DFT results

NiAs-type rhodium monotelluride | GGA-PBEsol | ρph(300 K) in the ab plane: 23.22 μΩ cm | ρph(300 K) along c: 20.64 μΩ cm | electron-phonon coupling constant λ: 0.620 | electronic mean free path at T = 300 K: 4.783 nm
GaInP₂ in P3m1 | PET-OMat-S (machine-learned potential) | average κL at 300 K: 40.20 W m⁻¹ K⁻¹ | lattice thermal conductivity κ⊥ (normal to c) at 300 K: 41.27 W m⁻¹ K⁻¹ | lattice thermal conductivity in the c direction at 300 K: 38.06 W m⁻¹ K⁻¹ | average lattice thermal conductivity of the isotopically pure crystal at 300 K: 41.06 W m⁻¹ K⁻¹
AlB2-type yttrium diboride in P6/mmm, at 6 GPa | GGA-PBEsol | relative volume change: -3.209 %
wurtzite indium nitride in P6₃mc, +1.5% biaxial strain in the (0001) plane | GFN1-xTB (tight binding) | strain-induced change in total energy: 3.199 meV/atom | average in-plane normal stress (+ tensile, − compressive): 1.938 GPa
WIr₂Ag in P4/mmm | GGA-PBEsol | ρ0λ averaged over transport directions: 6.173 10⁻¹⁶ Ω m² | ρ0λ within the basal plane: 5.437 10⁻¹⁶ Ω m² | c-axis resistivity–mean free path product: 8.464 10⁻¹⁶ Ω m² | Poisson's ratio (Hill): 0.310 | longitudinal wave speed cL in a polycrystal: 4.625 km/s | shear sound speed (polycrystalline): 2.428 km/s
antiperovskite Ni₃CdN | PBE+rVV10L | volume per atom: 11.4 Å³ per atom; vs experiment: volume 11.40 Å³/atom (diffraction)
zinc germanium nitride (ZnGeN₂) in R3̄m, -3.6% biaxial strain in the (0001) plane | PET-MAD-S 1.6+D3(BJ) (machine-learned potential) (remark: without LO-TO splitting) | highest phonon wavenumber at q = 0 (without LO–TO splitting): 731 1/cm; vs experiment: unstrained ZnGeN2 (Pna21): highest zone-centre phonon 785.9 cm⁻¹ (single crystal, polarized micro-Raman)
MgZnAl4O8 in F-43m | LAK (remark: doubtful: it includes the strain energy of another functional's geometry) | alloy formation enthalpy from the Fd3̄m parent compounds MgAl₂O₄ and ZnAl₂O₄: -1.081 meV/atom
hexagonal molybdenum phosphide, -0.75% uniaxial strain along [1-100] | LDA | DOS within ~0.2 eV of EF: 0.380 states/eV per atom | average Fermi velocity: 6.348 10⁵ m/s | direction-averaged Drude plasma frequency: 5.591 eV | ρ0λ averaged over transport directions: 10.94 10⁻¹⁶ Ω m² | strain-induced change in total energy: 0.767 meV/atom | uniaxial stress (+ tensile, − compressive): -2.338 GPa
RuIrCuPt in P4mm | r²SCAN (remark: doubtful) | average Fermi velocity: 4.637 10⁵ m/s
wurtzite cadmium sulfide, +1% biaxial strain in the (0001) plane | PBE+D3(BJ) | volume per atom: 25.1 Å³ per atom; vs experiment: unstrained CdS (P63mc): volume 25.12 Å³/atom (diffraction)
NiCuSn₂ in P3̄m1 | MACE-MPA-0 (machine-learned potential) | volume per atom: 18.4 Å³ per atom